formula, symmetry, case, functional, remark, result, observed
WMo7, R-3m, "Mn_Mo (site 1 of 3), 1 of 28 replaced", r²SCAN, -, length of lattice vector a 8.907 Å; c-axis lattice parameter 10.91 Å; avg. dopant–NN distance (8 neighbors) 2.745 Å; change in average atomic volume -0.386 %, -
MgY2Al, P4/mmm, "Sn_Al, 1 of 8 replaced", r²SCAN, -, density of states within about 0.4 eV of the Fermi energy 0.628 states/eV per atom, -
Sr2PtNSb, P4/mmm, "V_Sb (q = 0), 30-atom cell, chemical potentials of the pure elements", BEEF-vdW, -, E_f 1.32 eV, -
gallium vanadate, Pnc2, -, PBEsol, -, shear modulus (VRH average) 65.62 GPa; Young's modulus (Voigt–Reuss–Hill average) 176.7 GPa; Poisson's ratio (Voigt–Reuss–Hill average) 0.346, -
Ca5Pb3, P63/mcm, "Ag_Pb, 1 of 12 replaced", PET-OMat-S (machine-learned potential), -, substitutional energy 0.74 eV, -
BaAg3In, -, "(100) film, about 8 Å thick, with Au for the outermost Ag", LDA, -, calculated band-gap energy 0.00 eV, -
Cd2Ir2Al3Sn, Cm, -, r²SCAN, -, "density of states within about 0.4 eV of the Fermi energy 0.332 states/eV per atom; E_mix (ref. CdIrSn2 and CdIrAl2, both Cmcm) -14.07 meV per atom", -
TaPt2S3Se3, Cm, -, HISS, -, density of states within about 0.2 eV of the Fermi energy 0.336 states/eV per atom, -
Nb2CoAl3(10-10) slab, P63/mmc, thickness t = 13.3 Å, r2SCAN-L, -, workfunction 3.93 eV, -
Mo2Ir3B5, Imm2, "C_i (q = 0), 50-atom supercell", HSE06, -, density of states within about 0.4 eV of the Fermi energy 0.296 states/eV per atom, -
TlAuI6(100) slab, C2/m, thickness t = 7.2 Å, r²SCAN, -, mean nearest-neighbour distance 2.781 Å; film thickness measured between the outermost atomic centers 5.270 Å; shortest interatomic distance d_min 2.582 Å, -
CsBiSTe, R3m, "V_S (q = 0), 28-atom supercell", HSE06, -, calculated largest eigenvalue gap in the neighborhood of the Fermi level 1.174 eV; calculated HOMO-LUMO gap 0.928 eV, -
B4CO4, I-4, "(110) surface, 8.1 Å film", HSE06, -, calculated band-gap energy 5.64 eV, -
Cr4GeSe8, R-3m, "Pb_Cr (site 2 of 2), 1 of 8 replaced", r2SCAN+rVV10, -, density of states within about 0.4 eV of the Fermi energy 0.458 states/eV per atom; spin polarization near the Fermi level 49.72 %; cell spin magnetic moment 18.22 μ_B; largest on-site spin moment 3.155 μ_B, -
YAuSi, P63/mmc, "neutral Y vacancy, 24-atom cell", r2SCAN+D3(BJ)-ATM+SOC, -, density of states within about 0.4 eV of the Fermi energy 0.444 states/eV per atom, -
Ba2OFAt, C2/m, "V_Ba (q = 0) (3-fold site), 30-atom supercell", PBEsol, "doubtful: the moment doesn't fit the electron count, so bands are partly filled on this k-mesh", cell spin magnetic moment 1.518 μ_B; largest on-site spin moment 0.369 μ_B, -
SrAg2Zn, R-3m, "C_i (q = 0), 32-atom supercell", HISS, -, density of states within about 0.4 eV of the Fermi energy 0.385 states/eV per atom, -
MnFe2Ni(11-20) slab, P-6m2, thickness t = 3.7 Å, r²SCAN, -, density of states within about 0.2 eV of the Fermi energy 0.565 states/eV per atom; spin polarization near the Fermi level -56.01 %; largest on-site spin moment 4.134 μ_B, -
Rb2LiLuCl6, Fm-3m, "S_Cl, 1 of 24 replaced", DD-r2SCANH, doubtful, calculated largest eigenvalue gap in the neighborhood of the Fermi level 3.934 eV, -
Pb2SO4F2(001) slab, C2/c, thickness t = 12.3 Å, r²SCAN, -, surface energy σ 0.31 J m⁻², -
orthorhombic lanthanum gallate, -, -, r²SCAN, -, length of lattice vector a 5.502 Å; b lattice parameter 7.785 Å; c-axis lattice parameter 5.521 Å, "a = 5.49, b = 7.771, c = 5.523 Å (diffraction, on the paper's own axes)"
Ta3TeSe5, Cm, -, rVV10, -, "density of states within about 0.4 eV of the Fermi energy 0.392 states/eV per atom; shear modulus (VRH average) 25.14 GPa; Young's modulus (Voigt–Reuss–Hill average) 62.87 GPa; ω_max(Γ) of the simulation cell 261.1 cm-1; E_mix (ref. TaTe2 and TaSe2, both C2/m) -2.989 meV per atom; Poisson's ratio (Voigt–Reuss–Hill average) 0.250", -
TiHfNbC3(110) slab, I4mm, thickness t = 8.9 Å, r²SCAN, -, density of states within about 0.2 eV of the Fermi energy 0.221 states/eV per atom, -
SmTl3, Pm-3m, -, PBEsol, -, length of lattice vector a 4.753 Å; mass density 11.81 g/cm³; mean nearest-neighbour distance 3.361 Å; shortest interatomic distance d_min 3.361 Å, a = 4.713 Å (diffraction)